Simulation summary

formula, space group, case, method, result, measured
Na-doped SnS (10^18.6 cm⁻³) grown at 300 °C with an anion share of 1, -, -, HSE (33% exact exchange) defect energies in mass action, log10 of the p-type carrier density in 1/cm³ 18.61; supersaturation of the dopant -0.0952 eV, -
rhombohedral PbZnF₆, "R-3, #148", -, hybrid DFT (HSE06), calculated band gap 4.13 eV, -
CaBeF4, I41/a, -, "r2SCAN, with faces that a learned potential relaxed and DFT didn't", formation energy of a 5 nm nanoparticle from MLIP-relaxed slabs (no DFT relaxation) -3.830 eV atom⁻¹, -
trigonal HgCl₂ (mercuric chloride), "P-3m1, #164", (0001) surface, r2SCAN+rVV10, semilocal IP 7.93 eV; depth of the conduction band minimum below the vacuum level in semilocal DFT 5.45 eV, -
Cd-doped GaSe (10^17.23 cm⁻³) grown at 900 °C with an anion share of 1, -, -, our DFT code (r2SCAN), log10 of the p-type carrier density in 1/cm³ 16.91; acceptor level measured from the valence-band edge 0.124 eV; decimal logarithm of the compensation charge density in cm⁻³ 14.05; supersaturation of the dopant -0.249 eV, -
(01-15) rhombohedral PbMgF₆ surface, "R-3, #148", -, the study of adsorption in HSE06 (starting from r2SCAN's structures), adsorption energy E_ads of CO calculated with the HSE06 hybrid functional -0.47 eV, -
monoclinic Cd₂ZnTeO₆, "P2₁/c, #14", -, DFT (r2SCAN), volume 11.6 Å³/atom, -
"Ge(OMe)(N1CCC1)3, 100 °C", -, -, "PySCF (B3LYP, small basis)", reaction energy on oxide -0.43 eV; log10 of the dose required to coat the hole (Pa·s) 3.19; log10 of the fractional coverage of the slower surface -14.2, -
rhombohedral NaCuNb₂S₄, "R-3m, #166", -, BEEF-vdW, net spin moment 0.00 μB/atom, -
Sc2Co, I4/mcm, -, DFT (r2SCAN), volume 18.7 Å³/atom, volume = 19.04 Å³/atom (diffraction)
trigonal Ga₂Hf₅N₆, "P-3m1, #164", -, DFT (r2SCAN), enthalpy of formation -1.50 eV atom⁻¹, -
orthorhombic Be₉Te₆Se₂Br₂, "Cmm2, #35", -, r2SCAN+rVV10, ρ 4.72 g/cc; energy above the lowest-energy combination of other phases 38 meV atom⁻¹; atomization energy per atom 3.70 eV atom⁻¹, -
"Si: the Si(001) surface with 3 O added, structure 8141e1", -, -, our DFT code (PBEsol), energy difference ΔE with respect to the starting configuration -0.73 eV, -
(111) half-Heusler TiPtSb surface, -, -, r2SCAN+rVV10, E_surf 1.00 J/m^2, -
orthorhombic SmNiGe, "Pnma, #62", -, DFT-PBEsol, enthalpy of formation -0.78 eV atom⁻¹, -
"TiN: the TiN(001) surface with 2 Cl and 1 H added, and 1 Ti removed, structure 23adff", -, -, our DFT code (PBEsol), energy difference ΔE with respect to the starting configuration -2.30 eV, -
Zn-ZIF with CH₃ at the 2-position and F at the 4- and 5-positions of the linker, -, -, r2SCAN-D4, K (uniform strain) 9.69 GPa; largest cavity diameter (LCD) 10.3 Å, -
tetragonal LaRuSi, "P4/nmm, #129", -, DFT (r2SCAN), enthalpy of formation -0.84 eV atom⁻¹, -
hexagonal BN (boron nitride), "P6₃/mmc, #194", (0001) surface, r2SCAN+rVV10, E_surf 0.16 J/m^2, -
"GaAs, doped with 10^20.55 cm⁻³ Zn, grown at 900 °C with anion share 0.7", -, -, HSE (33% exact exchange) defect energies in mass action, log10 of the p-type carrier density in 1/cm³ 20.43; log10 concentration at the solubility limit (at./cm³) 20.22; supersaturation of the dopant 0.142 eV, -
LaCo4B4, P42/n, -, DFT (r2SCAN), enthalpy of formation -0.36 eV atom⁻¹, -
monoclinic La₂C₂Te, "C2/c, #15", -, r2SCAN+rVV10, enthalpy of formation -0.99 eV atom⁻¹, -
hexagonal SrCu₅, "P6/mmm, #191", -, DFT-PBE, net spin moment 0.00 μB/atom, -
"4H-SiC, doped with 10^15.4 cm⁻³ Al, grown at 1200 °C with anion share 1", -, -, our DFT code (r2SCAN), log10 of the p-type carrier density in 1/cm³ 15.38; log10 concentration at the solubility limit (at./cm³) 19.35; supersaturation of the dopant -1.80 eV, -